- CsRbSe [No. 129]: HSE06 density 3.716 g/cm³, mean distance to the nearest neighbour 3.390 Å, lattice constant a 5.436 Å, lattice constant c 8.993 Å, mean distance from the Cs site to its 4 nearest neighbours 3.541 Å
- palladium monogermanide (PdGe) [No. 129]: PBEsol resistivity at 300 K 10 μΩ cm [measured: PdGe (Pnma): resistivity 30 μΩ cm (film, 295 K)]
- Pt$_2$Ir [No. 12]: HSE06 calculated band gap 0.0 eV
- WMgS$_4$ [No. 13]: PET-MAD-S 1.6 (machine-learned potential) lowest optical phonon at the zone centre (negative if imaginary) 50.64 cm⁻¹
- Rh$_2$MoW [No. 47]: rev-vdW-DF2 (remark: doubtful) mean Fermi velocity 5.807 10⁵ m/s
- IrNbTaTi [No. 216], (001) in-plane biaxial strain of -1%: MS1 volume 16 Å³ per atom
- ZnNb$_2$Hf$_2$ [No. 139]: r2SCAN+SOC volume 19 Å³ per atom
- L12 zirconium trialuminide [No. 221], 6 GPa: vdW-DF3-opt1 (remark: without LO-TO splitting) top optical phonon 353 cm⁻¹
- rock-salt barium oxide [No. 225], 2 GPa: LC-ωPBE calculated smallest direct gap 8.393 eV [measured: BaO (NaCl type, Fm-3m) at ambient pressure: smallest direct gap 3.98 eV (single crystal, 2 K, direct gap at X point)]
- In$_2$Li$_2$Se$_3$Te [No. 5]: LDA energy of formation -0.8 eV per atom
- Ga$_3$NAs$_2$ [No. 119]: r2SCAN0 calculated smallest direct gap 1.088 eV
- ZrAl3-type InPd$_3$, (100) in-plane biaxial strain of +2%: HSE06 density of states within about 0.2 eV of the Fermi level 0.154 states/eV per atom, energy relative to the unstrained cell 7.061 meV/atom, mean in-plane stress, positive in tension 3.300 GPa
- AuCuY$_2$ [No. 225]: PBEsol+U volume 21 Å³ per atom
- Sn5Ge4Pb3 [P3m1]: SCAN+rVV10 density of states within about 0.4 eV of the Fermi level 0.187 states/eV per atom
- Bi$_2$TmO$_4$Br [No. 123], (001) in-plane biaxial strain of +1.5%: PBEsol volume 17 Å³ per atom [measured: unstrained Bi2TmO4Br (P4/mmm): volume 16.95 Å³/atom (diffraction)]
- GaAl4As2P3 [I-4m2]: PBEsol transverse speed of sound in a polycrystal 3.673 km/s, elastic Debye temperature 438.4 K